Q: What does r2SCAN+rVV10 give for CsCd<sub>2</sub>Cl<sub>5</sub> (Cmcm, #63)?
A: The volume is 27.5 Å³/atom.

Q: What does DFT-r2SCAN give for Co<sub>7</sub>Al (Fm-3m, #225)?
A: The volume is 11.1 Å³/atom.

Task: estimate the DFT-r2SCAN result for Sr2Pt2Sn (C2/c).
Answer: volume 25.1 Å³/atom

Task: estimate the r2SCAN+rVV10 result for US₂O₉ (#2).
Answer: volume 13.7 Å³/atom

Task: estimate the DFT-r2SCAN result for Co<sub>3</sub>CuAl<sub>4</sub> (P4/mmm, #123).
Answer: volume 11.8 Å³/atom

Task: estimate the r2SCAN+rVV10 result for RbY<sub>2</sub>CuS<sub>4</sub> (Cmcm, #63).
Answer: volume 23.1 Å³/atom

When SrCu2GeS4 (P32) is measured, the volume is 20.81 Å³/atom (diffraction).
Task: estimate the DFT-r2SCAN result for SrCu<sub>2</sub>GeS<sub>4</sub> (I-42m, #121).
Answer: volume 20.4 Å³/atom

Q: What does DFT-r2SCAN give for Zr<sub>2</sub>B (I4/m, #87)?
A: The volume is 16.5 Å³/atom.

Q: What does r2SCAN+rVV10 give for Ag<sub>2</sub>HgSiS<sub>4</sub> (Pmn2<sub>1</sub>, #31)?
A: The volume is 22.0 Å³/atom.

Q: What does DFT-r2SCAN give for Al<sub>35</sub>MoN<sub>36</sub> (P3m1, #156)?
A: The volume is 10.5 Å³/atom.

As measured, CaV3O7 (Pnma) has a volume of 13.00 Å³/atom (206 K, diffraction).
Q: What does r2SCAN+U give for cavoite (CaV<sub>3</sub>O<sub>7</sub>)?
A: The volume is 13.0 Å³/atom.

Task: estimate the DFT-HSE06 result for Na2ZrO3 (C2/c).
Answer: volume 12.5 Å³/atom